Calculated properties

* Al2As3In [Imm2], at 1 GPa: HSE06 calculated minimum vertical band gap 2.012 eV
* lithium nitrate [R32]: LDA calculated minimum vertical band gap 3.435 eV
* N2SrTi [R-3m], on the lattice of SrHfN2: evGW0@r2SCAN calculated minimum vertical band gap 1.414 eV; vs experimental value: unstrained N2SrTi (P4/nmm): band gap 1.63 eV (polycrystal, optical absorption edge)
* ordered Na0.5K0.5Br [Fm-3m]: r2SCAN calculated minimum vertical band gap 4.538 eV
* AlB3N4 [P-4m2], -1.5% uniaxial strain along [110]: r2SCAN calculated minimum vertical band gap 4.041 eV
* Mg3HgZn4Se8 [P3m1]: LDA+U calculated minimum vertical band gap 0.477 eV
* B3AlSb3As [Amm2], at 1.5 GPa: r2SCAN calculated minimum vertical band gap 0.712 eV
* Mg2TiO4 [C2/m]: optB88-vdW calculated minimum vertical band gap 2.551 eV
* ordered Sc0.25Al0.75N [Amm2]: HSE06 calculated minimum vertical band gap 4.399 eV
* ClLaTe [P4/nmm]: revTPSS calculated minimum vertical band gap 0.655 eV
* Ag2LaLiP2 [P-3m1]: revTPSS (remark: doubtful: the gap is so narrow that the bands may be crossed or inverted) calculated minimum vertical band gap 0.918 eV
* Ge4HfN8Si [R3m]: HSE06 calculated minimum vertical band gap 2.764 eV
* Na2Mg2PSb [P4mm]: M06 calculated minimum vertical band gap 2.529 eV
* scandium tantalate [C2/c]: HSE06 calculated minimum vertical band gap 5.575 eV
* methane [I-43m], at 0.5 GPa: r2SCAN+D3(BJ) calculated minimum vertical band gap 8.611 eV
* monoclinic tungsten(VI) oxide [P2_1/c]: PBEsol calculated minimum vertical band gap 1.460 eV; vs experimental value: smallest direct gap 3.5 eV (direct optical gap, photoelectrochemical)
* BN [F-43m], -1% uniaxial strain along [111]: r2SCAN calculated minimum vertical band gap 9.444 eV; vs experimental value: BN (hexagonal (layered), P63/mmc): smallest direct gap 6.42 eV (film, 300 K, photocurrent excitation spectroscopy)
* aluminum oxide [Pnnm]: DSH calculated minimum vertical band gap 7.711 eV; vs experimental value: Al2O3 (hR10, R-3c): band gap 8.7 eV (ceramic, >99% purity)
* AsBeCaH [P3m1]: DSH calculated minimum vertical band gap 3.274 eV
* ordered Mg0.5Hg0.5S [P3m1]: HISS calculated minimum vertical band gap 1.917 eV, direction-averaged hole mass mh (harmonic mean) 0.453 m₀
* BaSnSr [F-43m]: HSE06 calculated minimum vertical band gap 0.723 eV, direction-averaged hole mass mh (harmonic mean) 0.542 m₀
* As4BeCdGe2 [I-4], on the lattice of BeCdSi2As4: r2SCAN calculated minimum vertical band gap 0.930 eV
* ordered In0.2Al0.8P0.8As0.2 [R3m], -1% uniaxial strain along [1-100]: HSE06 calculated minimum vertical band gap 2.785 eV
* S6Se2Sn3Zr [C2/m]: B3PW91 calculated minimum vertical band gap 1.588 eV